Computed values

hexagonal perovskite Ba5Ta4O15, ε_[1-100] = +0.8%, uniaxial | PBEsol | volume 14.1 Å³ per atom; vs measured: unstrained Ba5Ta4O15 (P-3m1): volume 14.29 Å³/atom (298 K, diffraction)
tetragonal magnesium zirconium antimonide (MgZrSb) [P4/nmm, tetragonal] | rSCAN | volume 23.2 Å³ per atom
hexagonal N2 Se1 Zr2 [P6_3/mmc, hexagonal], +0.5% (0001) biaxial strain | HSE06 | minimum optical phonon frequency ω_min at the Γ point (imaginary modes negative) 72.33 1/cm
rhombohedral boron monoselenide [R-3m, rhombohedral] | HSE06+D3 (remark: without LO-TO splitting) | highest optical phonon frequency at Γ 1053 1/cm
orthorhombic Mn-Au compound MnAu2 [Immm, orthorhombic] | HSE06 (remark: without LO-TO splitting) | highest optical phonon frequency at Γ 176 1/cm
rhombohedral magnesium mercury zinc selenide (MgHgZn3Se5) [R3m, rhombohedral], at the lattice parameters of MgHgZn3S5 | PBEsol+D3 | computed direct gap E_g,dir 0.785 eV
tetragonal lead cadmium selenide (Pb6CdSe7) [I4/mmm, tetragonal] | GFN1-xTB (tight binding) (remark: without LO-TO splitting) | highest optical phonon frequency at Γ 169 1/cm
tetragonal Ac1 Ag1 O1 Se1 [P4/nmm, tetragonal], +0.5% (110) biaxial strain | r2SCAN+D3(BJ) | minimum optical phonon frequency ω_min at the Γ point (imaginary modes negative) 43.51 1/cm | average high-frequency dielectric constant 6.366 | orientationally averaged refractive index in the long-wavelength limit 2.523
Fr2BaSrF6 [Fm-3m], +1% biaxial strain in the (111) plane | HSE06 | computed VBM–CBM gap 7.39 eV
monoclinic Ga5 In1 S1 Se5 [Cm, monoclinic] | rVV10 | heat of formation -0.57 eV per atom
tetragonal C1 Si7 [P-4m2, tetragonal], +1% (001) biaxial strain | r²SCAN | length of lattice vector a 3.686 angstrom | c 10.35 angstrom | ρ_calc 2.463 g cm⁻³ | avg. NN distance r_NN 2.228 angstrom | shortest Si–neighbor distance in the first coordination shell 2.089 angstrom | longest Si–X distance (X = first-shell neighbor) 2.314 angstrom
trigonal Pb1 Se2 Sn2 Te1 [P3m1, trigonal] | BEEF-vdW (remark: doubtful: the gap is so narrow that the bands may be inverted) | conduction-band effective mass 0.13 m₀
rhombohedral Al3 B2 P3 Sb2 [R3m, rhombohedral] | r²SCAN | near-Fermi-level density of states (DOS, window half-width ≈ 0.2 eV) 0.113 states/eV per atom
hexagonal zinc antimonide (Zn2Sb) [P6_3/mmc, hexagonal] | MACE-MPA-0 (machine-learned potential) (remark: without LO-TO splitting) | highest optical phonon frequency at Γ 150 1/cm
InGaAlN3 [P3m1], -3% biaxial strain in the (11-20) plane, other dimensions held | r²SCAN | strain energy 33.14 meV atom⁻¹ | half-trace of the in-plane stress tensor (compression negative) -14.74 GPa
MgHgZn2Te4 [R3m] | r²SCAN | volume 31.5 Å³ per atom